DFT results

1. Y2Cu3Al in R-3m: PET-OMat-S (machine-learned potential) V/N 17.8 Å³ per atom
2. V3Cu in Cmmm: r2SCAN DOS within ~0.2 eV of E_F 0.875 states/eV per atom, mean magnitude of the group velocity on the Fermi surface 3.367 10⁵ m/s, Voigt–Reuss–Hill shear modulus 60.40 GPa, aggregate Young's modulus Y (VRH) 163.4 GPa, polycrystalline Poisson's ratio ν (Hill average) 0.353, longitudinal wave velocity of the polycrystalline aggregate 6.140 km/s
3. Li2CuPS4 in Pc: r2SCAN directional harmonic mean hole mass ⟨1/m_h*⟩⁻¹ 1.497 m₀
4. Pt7Al in Fm-3m, +3% axial strain in the [111] direction: MACE-MPA-0 (machine-learned potential) elastic strain energy 10.03 meV per atom, uniaxial tensile stress (negative in compression) 6.865 GPa
5. PbCd3S2Se2 in R3m: HSE06 V/N 29.4 Å³ per atom
6. FeNi2Se4 in C2/m, spins parallel: HSE06 computed bandgap 0.00 eV; vs expt.: FeNi2Se4 (C2/m): band gap 0 eV (metallic, no gap)
7. nickel, (110) biaxial strain, ε = +1.5%: LDA (VWN) computed bandgap 0.00 eV; vs expt.: unstrained Ni (Fm-3m): band gap 0 eV (a metal, no gap)
8. C4H20B4Cl2N2O6 in P-1, at 3 GPa: rVV10 (remark: doubtful) conduction-band effective mass 9.08 m₀